PET-MAD-S 1.6 (machine-learned potential) gives MgBe4SSe4 [Imm2] a mean atomic volume of 18.2 Å^3/atom.
r2SCAN gives TiHf$_{2}$CN$_{2}$ [Imm2, No. 44] ((001) in-plane biaxial strain of +2.25%, no out-of-plane cell relaxation) a DOS within ~0.2 eV of E$_{F}$ of 0.324 states/eV per atom, a strain energy E$_{s}$ of 22.02 meV/atom and a mean in-plane normal stress in the tension-positive convention of 13.62 GPa.
SevenNet-l3i5 (machine-learned potential) predicts that MoTiN$_{2}$ [R-3m, No. 166] (remark: without LO-TO splitting) has a top zone-centre optical mode of 468 1/cm.
PBEsol+D3(BJ) gives Al$_{2}$NP [R3m, No. 160] (ε$_{biax}$ = +0.75% in the (0001) plane) a calculated VBM–CBM gap of 0.00 eV.
RPBE predicts that PdAg$_{2}$Br$_{4}$ [P4/mmm, No. 123] has a calculated VBM–CBM gap of 0.71 eV.
PBEsol predicts that Mo$_{3}$W$_{4}$ [C2/m, No. 12] (-0.75% strain applied along the [001] axis) has a length of lattice vector a of 9.466 Å, a length of lattice vector b of 4.455 Å, a c lattice constant of 5.179 Å, a ρ$_{calc}$ of 15.63 g/cc, a mean nearest-neighbor separation of 2.708 Å and a minimum first-shell distance around W of 2.709 Å.
PBEsol gives Ba2ZrTiO6 [Fm-3m] a calculated direct gap E$_{g}$,dir of 2.303 eV.
PBEsol predicts that Au2AgSn3 [P-3m1] (remark: without LO-TO splitting) has a top zone-centre optical mode of 178 1/cm.
r2SCAN+D3(BJ) gives ZnMgO$_{2}$ [P-4m2, No. 115] a calculated direct gap E$_{g}$,dir of 2.562 eV. Measurements on ZnMgO2 (alloy, P63mc) find a band gap of 4.5 eV (film).
PBEsol predicts that SnTiMg$_{2}$O$_{6}$ [R3, No. 146] has a m$_{e}$* of 0.79 mₑ.
MACE-MPA-0 (machine-learned potential) gives MnFeCoNi [P2/m] an enthalpy of formation of 0.04 eV/atom.
LDA predicts that BaSrHfTiO6 [F-43m] has a m$_{e}$* of 0.56 mₑ.
MACE-MPA-0 (machine-learned potential) predicts that Co$_{6}$WTa [Fm-3m, No. 225] has a bulk modulus B$_{0}$ of 237 GPa.
PBE predicts that C14 Laves phase Fe$_{2}$Nb (under +2.25% shear between [0001] and [1-100]) has a net magnetic moment μ of 0.74 μB per atom.
WC predicts that VMgPBr [Pmm2, No. 25] has a DOS within ~0.2 eV of E$_{F}$ of 0.665 states/eV per atom, a Fermi velocity averaged over the Fermi surface of 2.199 10⁵ m/s, a spin polarization P close to the Fermi level of 92.05 % and a max. atomic spin moment m$_{s}$ of 2.333 μ_B.
PBEsol gives GaScN$_{2}$ [R-3m, No. 166] a bulk modulus B$_{0}$ of 219 GPa.